DFT results

Within PW91, Ag3Cu3Sn2 (Pm) (remark: doubtful: it includes the strain energy of another functional's geometry) is found to have a formation energy of 0.04 eV atom⁻¹.
ordered Sc₀.₅Ga₀.₅N (Fd-3m, #227) was studied in DFT (LDA) (remark: doubtful: it includes the strain energy of another functional's geometry), where its configurational energy (R-3m ordering taken as zero) equals 7.403 meV/atom.
CsRbAgInCl₆ (F-43m, #216) was studied in PET-MAD-S 1.6 (machine-learned potential), where its formation energy equals -1.67 eV atom⁻¹.
CSi2O6 (C2) was studied in rVV10, where its me* equals 0.51 m0.
Within HSE06@PBE, magnesium selenide (MgSe) (P6₃mc, #186) is found to have a calculated energy band gap of 3.42 eV. As measured, MgSe (zinc blende, F-43m) has a band gap of 4.05 eV (300 K).
Ge₂HfSnO₆ (P4/m, #83) was studied in DFT-PBEsol, where its formation energy equals -1.76 eV atom⁻¹.
Mo₂ReS₆ (P3m1, #156) (ε_biax = -1.5% in the (0001) plane) was studied in PBE+D3(BJ), where its lattice parameter a equals 3.111 Å, its length of lattice vector c equals 18.10 Å, its theoretical density equals 6.243 g/cc, its average nearest-neighbour interatomic distance equals 2.394 Å, its minimum distance from Re to its nearest neighbors equals 2.395 Å and its maximum first-shell Re–neighbour separation r_max equals 2.409 Å.
Sc₃InGaN₅ (Cm, #8) (ε_biax = -2.4% in the (001) plane) was studied in PET-OMat-S (machine-learned potential), where its cell volume per atom equals 11.3 Å^3/atom.
Within DFT-PBEsol, Al₄Ta₃C₆ (R-3m, #166) is found to have a density of electronic states g(E) within roughly 0.4 eV on either side of the Fermi level of 0.213 states/eV per atom, a GH of 148.0 GPa, a VRH Young's modulus of 366.3 GPa, an elastic stiffness constant C11 of 438.2 GPa, an elastic stiffness constant C12 of 150.1 GPa and an elastic stiffness constant C13 of 122.7 GPa.
Within DFT-PBEsol, IrPtAl₂ (P4/mmm, #123) (lattice parameters set to CoPtAl₂ values) is found to have a calculated energy band gap of 0.00 eV.
Within DFT (LDA), 4H-SiC (P63mc) (-0.5% biaxial strain in the (0001) plane) is found to have an energy relative to the unstrained structure of 0.989 meV/atom and a ⟨σ∥⟩ (tension positive) of -3.164 GPa.
A two-dimensional crystal of GeBrI (ε_biax = +1% in plane) was studied in DFT-PBEsol, where its average nearest-neighbour interatomic distance equals 2.868 Å, its vertical distance between the top and bottom atoms equals 3.276 Å, its minimum distance from I to its nearest neighbors equals 2.975 Å and its maximum first-shell I–neighbour separation r_max equals 2.975 Å.
Ba₄VMo₂O₁₂ (C2/m, #12) was studied in PBE+U, where its net magnetization equals 0.05 μ_B/atom.
wurtzite gallium(III) arsenide (P6₃mc, #186) (ε_biax = -1.5% in the (0001) plane) was studied in GFN1-xTB (tight binding), where its cell volume per atom equals 23.5 Å^3/atom. Experimentally, unstrained GaAs (F-43m) has a volume of 22.59 Å³/atom (diffraction).
Within DFT-PBE, zinc-blende aluminium phosphide is found to have a cell volume per atom of 20.9 Å^3/atom.
Within PBE+D3(BJ), NbW₃S₇Se (Pm, #6) is found to have a cell volume per atom of 17.9 Å^3/atom.